DFT results

crystal  symmetry  case  measured  method  remark  result
AuZnH$_{2}$  P4/mmm, no. 123  -  -  LDA  -  density of states within about 0.2 eV of the Fermi energy 0.140 states/eV per atom
CuInSn$_{2}$O$_{6}$  Amm2, no. 38  -  -  LDA  -  volume per atom 13.1 Å^3/atom
GeAs$_{2}$S$_{2}$Te$_{2}$  I$\bar{4}$m2, no. 119  -  -  PBE  doubtful  density of states within about 0.2 eV of the Fermi energy 0.328 states/eV per atom
TcN  P6$_{3}$/mmc, no. 194  under biaxial strain of +2.4% in the (0001) plane  -  PBE  -  a-axis length 2.874 Å; unit-cell edge length c 5.547 Å; mass per unit volume 9.367 g/cm³; average nearest-neighbor distance ⟨d$_{NN}$⟩ 2.162 Å; minimum first-shell distance around Tc 2.162 Å; longest Tc bond length in the first coordination shell 2.162 Å
Fe2Co2Pd3  I4mm  -  -  EAM (force field)  -  bulk modulus B$_{0}$ 179 GPa
Fe  Fm$\bar{3}$m, no. 225  -  volume 11.58 Å³/atom (diffraction)  PBE  doubtful  volume per atom 10.5 Å^3/atom
LuYCo$_{8}$B$_{8}$  P$\bar{4}$m2, no. 115  -  -  PBE  -  maximum spin magnetic moment on a single atom 0.000 Bohr magnetons
ordered Sn$_{0.5}$Si$_{0.5}$C  P6$_{3}$mc, no. 186  -  -  r2SCAN  doubtful: it includes the strain energy of another functional's geometry  formation enthalpy 0.34 eV/atom
PdSe  F$\bar{4}$3m, no. 216  -  -  optB86b-vdW  doubtful: it includes the strain energy of another functional's geometry  formation enthalpy -0.02 eV/atom
LiMgGa$_{2}$Ge$_{2}$  P3m1, no. 156  [0001]–[1$\bar{1}$00] shear strain: +6.75%  -  PBEsol  -  density of states within about 0.2 eV of the Fermi energy 0.294 states/eV per atom; strain energy per atom 6.961 meV/atom; shear stress component 1.823 GPa
PbSi$_{5}$C$_{6}$  P3m1, no. 156  -  -  GLLB-SC  -  conduction-band effective mass 0.42 m₀
MgZn$_{2}$O$_{3}$  P$\bar{3}$m1, no. 164  under biaxial strain of +3% in the (0001) plane  MgZn2O3 (alloy, P63mc): band gap 3.99 eV (film, optical transmission)  HSE06@PBE  -  calculated smallest direct gap 3.543 eV
fluorite-type PtSn$_{2}$  Fm$\bar{3}$m, no. 225  -  -  LDA  -  density of states within about 0.2 eV of the Fermi energy 0.341 states/eV per atom; mean magnitude of the group velocity on the Fermi surface 9.109 10⁵ m/s; Voigt–Reuss–Hill shear modulus 27.63 GPa; E$_{Hill}$ 76.94 GPa; elastic stiffness constant C$_{11}$ 166.6 GPa; elastic stiffness constant C$_{12}$ 95.42 GPa
zinc-blende InP  F-43m  -  volume 25.41 Å³/atom (diffraction)  PBE+D3(BJ)  -  volume per atom 25.7 Å^3/atom
RuPtNi2Al8  C2  -  -  PBE  -  volume per atom 15.3 Å^3/atom
Mo$_{3}$B  Cmcm, no. 63  -  -  MS2  -  density of states within about 0.2 eV of the Fermi energy 0.638 states/eV per atom